DFT-PBEsol run on BiFeO3 [R3c], (0001) plane strained biaxially by -1.5% (remark: not the ground state) finished: average volume per atom = 11.3 Å³/atom [expt.: unstrained BiFeO3 (R3c): volume = 12.47 Å³/atom (295 K, diffraction)]
DFT-PBE run on Al2Ge3Li2O12Si [P1] finished: average volume per atom = 10.8 Å³/atom
DFT-PBE run on PbCd2ZnSe4 [P3m1] finished: average volume per atom = 30.4 Å³/atom
DFT-PBE run on delafossite AgInO2 finished: average volume per atom = 15.6 Å³/atom [expt.: volume = 14.63 Å³/atom (diffraction)]
MACE-MPA-0 (machine-learned potential) run on La5YO9 [P3m1], -0.75% biaxial strain in the (11-20) plane finished: average volume per atom = 16.0 Å³/atom
GFN1-xTB (tight binding) run on CoSi [Fm-3m] finished: average volume per atom = 13.0 Å³/atom
DFT-PBE run on Sn2FeNbO6 [Amm2] finished: average volume per atom = 14.0 Å³/atom
vdW-DF-cx run on SnBeS2 [P4mm] finished: average volume per atom = 19.6 Å³/atom
DFT-PBE run on trigonal Te finished: average volume per atom = 34.7 Å³/atom [expt.: volume = 33.94 Å³/atom (diffraction)]
SevenNet-0 (machine-learned potential) run on Ru3Rh2Al5 [P4/mmm], -1% biaxial strain in the (100) plane finished: average volume per atom = 13.5 Å³/atom
MACE-MPA-0 (machine-learned potential) run on AsNa3 [Fm-3m] finished: average volume per atom = 22.6 Å³/atom [expt.: AsNa3 (P63/mmc): volume = 25.17 Å³/atom (diffraction)]
DFT-PBE run on LuNi3Sb3Y2 [P3m1], -1% uniaxial deformation along [11-20] finished: average volume per atom = 21.0 Å³/atom
DFT-PBE run on Bi2O2Se [I4/mmm] finished: average volume per atom = 19.1 Å³/atom [expt.: volume = 18.49 Å³/atom (diffraction)]
DFT-PBEsol run on Fe2LaO6Sr [P4/mmm], +1% uniaxial deformation along [001] finished: average volume per atom = 11.1 Å³/atom
PET-OMat-S (machine-learned potential) run on BiGaO3 [C2/m], +0.8% uniaxial deformation along [001] finished: average volume per atom = 13.9 Å³/atom
PET-OMat-S (machine-learned potential) run on C2HfNb [P4/mmm] finished: average volume per atom = 11.9 Å³/atom